First-principles data

When unstrained Co (P63/mmc) is measured, the band gap is 0 eV (a metal, no gap). When hcp cobalt (sheared by +4.5% between the [1-100] and [0001] axes) is calculated with PBEsol+SOC, the calculated band gap is 0.00 eV.